Computed values

| Compound | Space group | System | Theory | Remark | Result | experiment |
|---|---|---|---|---|---|---|
| Ta5W | P-3m1 | under 4 GPa pressure | DFT-HSE06 | - | lowest zone-center optical phonon frequency (negative if imaginary) 109.5 1/cm | - |
| Au3AlGa2O6 | C2/m | - | DFT-HSE06 | doubtful | direction-averaged hole mass mh (harmonic mean) 0.366 m_e | - |
| Ti2NbMoN2 | Imm2 | - | DFT-PBEsol | - | bulk modulus B 193 GPa | - |
| Nb2W2MoC5 | P3m1 | - | PET-OMat-S (machine-learned potential) | - | bulk modulus B 322 GPa | - |
| Ti2Pt2GaSb | I-42d | - | DFT-r2SCAN | - | lattice parameter a 6.087 Å; c 12.15 Å; ρ 9.995 g/cm3; mean nearest-neighbor separation 2.585 Å | - |
| KNaMg2Sn4O10F2 | C2/m | - | DFT-PBEsol | - | lowest zone-center optical phonon frequency (negative if imaginary) 34.23 1/cm; ⟨ε∞⟩ 3.137; polarization-averaged long-wavelength refractive index 1.771 | - |
| AlGeSe | R-3m | - | DFT (LDA) | - | direction-averaged hole mass mh (harmonic mean) 0.167 m_e | - |
| Ba2AgP | R-3m | - | DFT-r2SCAN | - | V/N 38.6 Å³ per atom | - |
| KNaTl2I4 | P2/m | - | GW (G0W0@r²SCAN) | - | calculated bandgap energy 4.48 eV | - |
| Co4HfV3 | Im-3m | - | DFT-r2SCAN | - | magnetization M 0.91 μ_B/atom | - |
| SrAg2P | I-4m2 | - | SCAN+rVV10 | doubtful: it includes the strain energy of another functional's geometry | formation enthalpy -0.44 eV per atom | - |
| cristobalite-type AlPO4 | I-4 | +0.75% uniaxial deformation along [100] | DFT-PBEsol | without LO-TO splitting | highest phonon wavenumber at q = 0 (without LO–TO splitting) 1097 1/cm | - |
| ZnCd3Te3Se | R3m | - | PET-OMAD-S (machine-learned potential) | - | formation enthalpy -0.42 eV per atom | - |
| Co3Pt6Ni2Pd | P-1 | - | EAM (force field) | - | V/N 13.2 Å³ per atom | - |
| Mo2SSeTe2 | R3m | - | rVV10 | - | bulk modulus B 48 GPa | - |
| LaAlSeS | Pm | - | LC-ωPBE+SOC | - | calculated minimum direct band gap 5.647 eV | - |
| TiIr2Al | Fm-3m | in the TiCo2Al lattice | rVV10 | - | electronic density of states near the Fermi level (within about 0.2 eV) 1.129 states/eV per atom; average electron speed at the Fermi level 2.361 10⁵ m/s | - |
| ScZrTi2P2 | I4mm | - | DFT-r2SCAN | - | ρ 4.924 g/cm3; mean nearest-neighbor separation 2.656 Å; lattice parameter a 3.707 Å; c 14.42 Å; avg. NN distance at the P site (9 neighbors) 2.683 Å | - |
| MgPbSn2Te4 | P2/m | ε_biax = +4.5% in the (001) plane | DFT-HSE06 | - | calculated minimum direct band gap 0.660 eV; strain energy Es 24.59 meV/atom; average of the two in-plane principal stresses (tension taken as positive) 2.699 GPa | - |
| TiGa2Al | I-4m2 | - | DFT-PBEsol | - | ⟨ρλ⟩ (orientational average) 14.26 10⁻¹⁶ Ω m²; resistivity–mean free path product in the basal plane 13.68 10⁻¹⁶ Ω m²; c-axis resistivity–mean free path product 15.57 10⁻¹⁶ Ω m²; Poisson's ratio νH in the Hill approximation 0.196; longitudinal wave speed cL in a polycrystal 6.277 km s⁻¹; transverse wave speed cT in a polycrystalline solid 3.859 km s⁻¹ | - |
| Cu2Au2Ag | C2/c | - | DFT-PBEsol | - | electronic density of states near the Fermi level (within about 0.2 eV) 0.272 states/eV per atom | - |
| Pd | - | ε_biax = -0.8% in the (110) plane | EAM (force field) | - | V/N 14.6 Å³ per atom | unstrained Pd (Fm-3m): volume 14.75 Å³/atom (diffraction) |
| BaIrCuZn | R3m | - | DFT-PBEsol | - | V/N 22.1 Å³ per atom | - |
| Ge4S7Te | Pm | - | r²SCAN+D3(BJ) | - | V/N 21.0 Å³ per atom | - |
| ScNbO4 | I4_1/a | - | DFT-PBEsol | - | V/N 10.8 Å³ per atom | - |
| SiSn | P-4m2 | - | DFT-r2SCAN | doubtful | c-axis phonon thermal conductivity κph at room temperature 11.28 W/(m K) | - |
| In3AsSb2 | P-4m2 | - | OFR2 | - | formation enthalpy -0.21 eV per atom | - |
| Ir2SbAsSe2 | P21 | -1.5% uniaxial strain along [001] | DFT-PBEsol | - | lowest zone-center optical phonon frequency (negative if imaginary) 105.5 1/cm; ⟨ε∞⟩ 17.88; polarization-averaged long-wavelength refractive index 4.228 | - |
| hexagonal Sb2Te | - | +0.8% uniaxial deformation along [1-100] | TM | - | calculated bandgap energy 0.00 eV | - |
| MgCd2HgTe4 | Pm | - | DFT-HSE06 | - | calculated minimum direct band gap 1.283 eV | - |
| ScGaTe3 | Cmc21 | - | SOGGA11 | - | direction-averaged hole mass mh (harmonic mean) 0.306 m_e | - |
| ZnPbSSe | P-6m2 | - | DFT-HSE06 | - | calculated bandgap energy 0.59 eV | - |